Experimentally, unstrained Ca2CuO3 (Immm) has a highest zone-centre phonon of 670 cm⁻¹ (powder, FTIR transmission). At the PBEsol level, dicalcium cuprate (Ca$_2$CuO$_3$) (Immm, No. 71) (-1% biaxial strain parallel to (100)) (remark: without LO-TO splitting) shows a top zone-centre optical mode of 692 cm^-1.
At the r2SCAN level, AgHg2ScSe3S (Cm) (remark: without LO-TO splitting) shows a top zone-centre optical mode of 333 cm^-1.
According to PBEsol, Ga$_2$Sc$_3$N$_5$ (R3m, No. 160) (remark: without LO-TO splitting) has a top zone-centre optical mode of 702 cm^-1.
At the PBEsol level, Ca$_3$In$_2$Ga (Cmmm, No. 65) (remark: without LO-TO splitting) shows a top zone-centre optical mode of 197 cm^-1.
At the r2SCAN level, InAl$_4$P$_5$ (R3m, No. 160) (remark: without LO-TO splitting) shows a top zone-centre optical mode of 476 cm^-1.
At the PBEsol level, TaVGe (P-62m, No. 189) (remark: without LO-TO splitting) shows a top zone-centre optical mode of 348 cm^-1.
At the r2SCAN level, antiperovskite tetracobalt nitride (under biaxial strain of +3% in the (111) plane, other dimensions fixed) (remark: without LO-TO splitting) shows a top zone-centre optical mode of 589 cm^-1.
According to PBEsol, Li$_2$GaRhO$_4$ (P2/m, No. 10) (remark: without LO-TO splitting) has a top zone-centre optical mode of 554 cm^-1.
At the PBEsol level, TiPdGe (P-62m, No. 189) (+2.4% biaxial strain parallel to (0001)) (remark: without LO-TO splitting) shows a top zone-centre optical mode of 259 cm^-1.
At the PET-OMAD-S (machine-learned potential) level, Ag$_5$Al (P4/mmm, No. 123) (+0.75% uniaxial strain parallel to [100]) (remark: without LO-TO splitting) shows a top zone-centre optical mode of 233 cm^-1.
At the PBEsol level, CdBe$_3$S$_3$Se (Pmm2, No. 25) (-1.5% uniaxial strain parallel to [100]) (remark: without LO-TO splitting) shows a top zone-centre optical mode of 618 cm^-1.
At the r2SCAN level, Ga$_7$As$_6$Sb (R3m, No. 160) (remark: without LO-TO splitting) shows a top zone-centre optical mode of 277 cm^-1.
At the HSE06 level, PbP$_2$O$_6$ (C2/m, No. 12) (remark: without LO-TO splitting) shows a top zone-centre optical mode of 1271 cm^-1.
According to sX-LDA, lead tetrachloride (PbCl$_4$) (I-42m, No. 121) (pressurized to 3 GPa) (remark: without LO-TO splitting) has a top zone-centre optical mode of 363 cm^-1.
According to HSE06, tetragonal Heusler Rh$_2$FeSb (remark: without LO-TO splitting) has a top zone-centre optical mode of 228 cm^-1.
According to r2SCAN, PdAg5 (Cmmm) (+2.4% biaxial strain in the (100) plane, other dimensions held) (remark: without LO-TO splitting) has a top zone-centre optical mode of 150 cm^-1.
According to HSE06, Sc4As3S (Cmmm) (-2% biaxial strain in the (001) plane) (remark: without LO-TO splitting) has a top zone-centre optical mode of 306 cm^-1.
At the PBEsol level, Ga$_5$P$_3$Sb$_2$ (R3m, No. 160) (+0.8% uniaxial strain parallel to [11-20]) (remark: without LO-TO splitting) shows a top zone-centre optical mode of 354 cm^-1.
At the r2SCAN+D3(BJ) level, tellurium disulfide (TeS$_2$) (R-3m, No. 166) (+3.6% uniaxial strain parallel to [11-20]) (remark: without LO-TO splitting) shows a top zone-centre optical mode of 285 cm^-1.
According to HSEsol, ScRhNiCd (F-43m, No. 216) (remark: without LO-TO splitting) has a top zone-centre optical mode of 230 cm^-1.
According to r2SCAN, B$_4$PAsSb$_2$ (Amm2, No. 38) (remark: without LO-TO splitting) has a top zone-centre optical mode of 700 cm^-1.
According to HSE06, V$_2$MoAu (P4/mmm, No. 123) (lattice fixed to that of Ti$_2$MoAu) (remark: without LO-TO splitting) has a top zone-centre optical mode of 265 cm^-1.
At the PET-OMat-S (machine-learned potential) level, Hf$_2$NbRu$_2$Cu (P4mm, No. 99) (remark: without LO-TO splitting) shows a top zone-centre optical mode of 225 cm^-1.
As measured, unstrained RuO2 (rutile, P42/mnm) has a highest zone-centre phonon of 716 cm⁻¹ (single crystal, B2g, highest of Raman-active modes only, Raman scattering). According to LDA, rutile-type ruthenium dioxide (-2.25% biaxial strain parallel to (001)) (remark: without LO-TO splitting) has a top zone-centre optical mode of 796 cm^-1.
According to r2SCAN, Ag$_3$AuTeSe (R3, No. 146) (remark: without LO-TO splitting) has a top zone-centre optical mode of 196 cm^-1.
According to HISS, Rh$_3$Ru (Pm-3m, No. 221) (remark: without LO-TO splitting) has a top zone-centre optical mode of 239 cm^-1.
At the PET-OMAD-S (machine-learned potential) level, MgTaRh2 (P4/mmm) (remark: without LO-TO splitting) shows a top zone-centre optical mode of 286 cm^-1.
At the r2SCAN level, AgBSe$_2$ (C2/m, No. 12) (remark: without LO-TO splitting) shows a top zone-centre optical mode of 993 cm^-1.
According to r2SCAN, CaMg$_5$P$_4$ (P-3m1, No. 164) (+0.8% biaxial strain parallel to (0001)) (remark: without LO-TO splitting) has a top zone-centre optical mode of 356 cm^-1.
According to HSE06, RbIn$_4$I$_5$ (I4/m, No. 87) (+0.75% biaxial strain parallel to (001)) (remark: without LO-TO splitting) has a top zone-centre optical mode of 98 cm^-1.
According to HSE06, Ge$_7$C (Amm2, No. 38) (remark: without LO-TO splitting) has a top zone-centre optical mode of 553 cm^-1.
In experiments on BaBiO3 (breathing-distorted perovskite, C2/m), the highest zone-centre phonon is 565 cm⁻¹ (Raman scattering). At the r2SCAN level, barium bismuthate (BaBiO$_3$) (R3, No. 146) (remark: without LO-TO splitting) shows a top zone-centre optical mode of 557 cm^-1.